crystal & space group & measured & functional & volume [Å³/atom] \\
\hline
Ru2CuAl6 & C2/m & - & r²SCAN & 14 \\
ordered Hf0.75Ti0.25S2 & P-3m1, No. 164 & - & PBE+D3(BJ) & 21 \\
cubic SrTiO3 & Pm-3m, No. 221 & volume = 11.91 Å³/atom (diffraction) & PBE & 12 \\
Al5N3As2 & I-4m2, No. 119 & - & PBE & 15 \\
SrCu2Sb2 & P4/nmm & - & PBEsol & 22 \\
alpha-cristobalite SiO2 & - & volume = 14.27 Å³/atom (296 K, diffraction) & PBEsol & 15 \\
ordered W0.5Mo0.5Te2 & Cm, No. 8 & - & r2SCAN+rVV10 & 26 \\
ordered K0.5Li0.5Ta0.5Nb0.5O3 & C2, No. 5 & - & SevenNet-l3i5 (machine-learned potential) & 14 \\
InAl2 & P-3m1, No. 164 & - & PET-MAD-S 1.6 (machine-learned potential) & 19 \\
LiNbO3-type LiTaO3 & - & volume = 10.56 Å³/atom (diffraction) & MACE-MPA-0 (machine-learned potential) & 11 \\
InGa2Al2Sb5 & R3m & - & PBEsol & 30 \\
ordered Cd0.2Zn0.8Se & I-4m2, No. 119 & - & LDA & 23 \\
Cs4LiAgV2O8 & Cm, No. 8 & - & PET-OMAD-S+D3(BJ) (machine-learned potential) & 18 \\
MnFeCl4 & C2/m & - & rev-vdW-DF2 & 22 \\
ordered AgI0.25Br0.75 & Pm-3m, No. 221 & - & GFN1-xTB (tight binding) & 26 \\
ordered In0.5Al0.5As0.5Sb0.5 & Pm, No. 6 & - & PET-MAD-S 1.6 (machine-learned potential) & 29 \\